Calculated properties

Crystal, Symmetry, System, Functional, Remark, Result, experiment
ZnN6, C2, -, DFT (PBEsol), -, harmonic mean of the directional hole effective masses 1.768 mₑ, -
ordered Cd0.5Hg0.5S0.5Se0.5, "Ima2, orthorhombic", -, B3LYP, -, computed band-gap energy 1.13 eV, -
γ-glycine (C2H5NO2), "P31, trigonal", at 2 GPa, rVV10, doubtful, harmonic mean of the directional hole effective masses 5.245 mₑ, -
ordered Al0.5Ga1.5Ge2O7, "P1, triclinic", -, SevenNet-0 (machine-learned potential), -, E_form -1.90 eV/atom, -
Kr, P63/mmc, -1% uniaxial strain along [1-100], HSE06+D3, -, a-axis lattice constant 4.260 Å; lattice parameter c 7.010 Å; theoretical density 2.509 g/cm3; average nearest-neighbor distance 4.260 Å; shortest Kr–neighbor distance in the first coordination shell 4.260 Å; longest Kr bond length in the first coordination shell 4.304 Å, "Kr (P63/mmc): a = 4 Å (film, 26 K); unstrained Kr (solid, Fm-3m): density 2823 kg/m³ (117 K)"
Al4PAsSb2, I-42m, -, DFT (r2SCAN), -, me* 0.32 mₑ, -
C4MoSiTi2, "C2/m, monoclinic", -, DFT (PBEsol), -, electronic DOS in a window of about ±0.2 eV centered on the Fermi energy 0.305 states/eV per atom; shear modulus (VRH average) 188.2 GPa; VRH Young's modulus 461.8 GPa; Poisson's ratio νH in the Hill approximation 0.227; vL (polycrystal) 9.587 km/s; transverse wave speed cT in a polycrystalline solid 5.697 km/s, -
Ba2O8SrTa2, "R-3m, rhombohedral", -, evGW0@PBEsol, -, computed minimum vertical band gap 6.243 eV, -
ZnH12TeO9, R3, at 3 GPa, DFT (r2SCAN), doubtful, harmonic mean of the directional hole effective masses 3.189 mₑ, -
ordered BiAsSe2Te0.25S0.75, "Pm, monoclinic", -, rev-vdW-DF2, -, average volume per atom 25.7 Å³/atom, -
SnCd4Se4Te, R3m, +2.4% biaxial strain in the (0001) plane, DFT (PBEsol), -, average volume per atom 24.5 Å³/atom, -
Ge6Ta2Ti, "C222, orthorhombic", -, DFT (r2SCAN), -, longest Ge bond length in the first coordination shell 2.910 Å, -
NaLiAgF6, P-31c, -, SevenNet-l3i5 (machine-learned potential), -, lowest Γ-point phonon frequency excluding acoustic modes (imaginary reported as negative) 47.07 cm⁻¹, -
ReS3Se3Ti2, "Cm, monoclinic", -, r2SCAN+rVV10, -, electronic DOS in a window of about ±0.2 eV centered on the Fermi energy 0.217 states/eV per atom, -
W3MoCu2Co10, P4/mmm, at 7.5 GPa, DFT (r2SCAN), doubtful: a reported test of magnetic order or of stability may not show what is said of it, highest spin magnetic moment among all atomic sites 1.609 Bohr magnetons, -
Ba2Br3I3Pb, "P-62c, hexagonal", -, DFT (PBEsol), -, E_form -1.79 eV/atom, -
In6S2Te7, "C2/m, monoclinic", -, PET-MAD-S 1.6 (machine-learned potential), -, average volume per atom 30.2 Å³/atom, -
Fe2Mn, "C2/m, monoclinic", +1.5% uniaxial strain along [010], DFT (PBEsol), -, electronic DOS in a window of about ±0.4 eV centered on the Fermi energy 1.171 states/eV per atom; highest spin magnetic moment among all atomic sites 1.424 Bohr magnetons; total energy per atom referenced to zero strain 1.825 meV atom⁻¹; uniaxial normal stress (compression negative) 3.824 GPa, -
Al2InO6Y, "Cm, monoclinic", -, DFT (r2SCAN), -, computed minimum vertical band gap 3.452 eV, -
Hg3Zn3Se4Te2, Cm, -, Stillinger-Weber (force field), -, lowest Γ-point phonon frequency excluding acoustic modes (imaginary reported as negative) 48.99 cm⁻¹, -
Ta3Nb2CrC6, P3m1, "-4.5% uniaxial strain along [1-100], other dimensions held", MS-PBEl, -, computed band-gap energy 0.00 eV, -
Pd5SnTe2, I4/mmm, +2% biaxial strain in the (001) plane, r2SCAN+D3(BJ), -, εzz (z normal to the (001) plane) -2.123 %, -
CrLiTe2, "P-3m1, trigonal", spins parallel, DFT (PBEsol), -, net magnetic moment μ 0.75 Bohr magnetons per atom, -
Sc4CSeS2, Imma, Imma order with 62% unlike pairs, PET-OMAD-S (machine-learned potential), -, shear modulus (VRH average) 69.99 GPa; VRH Young's modulus 173.3 GPa; highest Γ-point phonon frequency of the simulation cell 469.7 cm⁻¹; energy difference ΔE with respect to the Cmmm ordered configuration 68.42 meV atom⁻¹; Poisson's ratio νH in the Hill approximation 0.238; vL (polycrystal) 6.984 km/s, -